AlCo3 [P-3m1, #164], -3% uniaxial deformation along [11-20]; DFT-PBEsol; net spin moment: 0.0 Bohr magnetons per atom
L10 iron palladium [P4/mmm, #123], FM state; WC; net spin moment: 1.6 Bohr magnetons per atom; vs experiment: Fe0.5Pd0.5 (alloy, Fm-3m): saturation moment per atom 1.604 μB
Cu3Gd2P4 [Ibam, #72]; PBE+U; net spin moment: 0.0 Bohr magnetons per atom
ReMn2Cu3Al6 [C2/m]; DFT (LDA); net spin moment: 0.4 Bohr magnetons per atom